{"formula": "(11-20) GaAlAsSb surface", "sg": "P3m1, #156", "case": "t_film = 8.4 Å", "xc": "DFT-PBE", "ionization potential [eV]": 5.02}
{"formula": "MoPt", "sg": "Pmma", "case": "(001) surface, 19.6 Å film", "xc": "MEAM (force field)", "surface energy [J/m²]": 2.15}
{"formula": "Fe2CoNi", "sg": "P4/mmm", "case": "(110) surface, 6.8 Å film", "xc": "WC", "net magnetization [μ_B/atom]": 1.74}
{"formula": "Al3NP2", "sg": "P3m1, #156", "case": "neutral interstitial Li atom (Li_{i}), 24-site supercell", "xc": "DFT-PBEsol", "largest displacement magnitude among host-lattice atoms [Å]": 0.155}
{"formula": "(010) Pt2NiCd surface", "sg": "C2/m, #12", "case": "t_film = 4.1 Å", "xc": "DFT-r2SCAN", "near-Fermi-level density of states (DOS, window half-width ≈ 0.2 eV) [states/eV per atom]": 1.666}
{"formula": "Ga2SeS", "case": "sheet", "xc": "DFT-PBE", "cell parameter a [Å]": 3.731, "vertical distance between the top and bottom atoms [Å]": 4.751}
{"formula": "WZ AlAs", "experimental value": "AlAs (zincblende, F-43m): density = 3.76 g/cm³", "xc": "DFT-r2SCAN", "cell parameter a [Å]": 4.005, "cell length c [Å]": 6.586, "mass density [g cm⁻³]": 3.700, "mean nearest-neighbour distance [Å]": 2.456, "smallest interatomic separation [Å]": 2.456}
{"formula": "Sn2GeSiO8", "sg": "P2", "case": "neutral Sn vacancy (site 1 of 2), 48-atom cell, from the pure elements", "xc": "DFT-PBEsol", "defect formation energy [eV]": 11.30}
{"formula": "NbCrGe", "sg": "P-62m", "case": "(10-10) surface, 17.4 Å film", "xc": "DFT-r2SCAN", "remark": "doubtful", "work function Φ [eV]": 4.30}
{"formula": "(010) m-Li2ZrO3 surface", "case": "t_film = 4.5 Å", "experimental value": "bulk Li2ZrO3 (C2/c): smallest direct gap = 5.5 eV (powder, UV-vis diffuse reflectance)", "xc": "HSE06@PBE", "computed energy band gap [eV]": 3.64}
{"formula": "Ni2MnFe", "sg": "P4/mmm", "xc": "DFT-PBE", "remark": "without LO-TO splitting", "top zone-centre optical mode [cm⁻¹]": 274}
{"formula": "TiAl4", "sg": "R-3m", "case": "(11-20) surface, 4.4 Å film", "xc": "DFT-r2SCAN", "computed energy band gap [eV]": 0.00}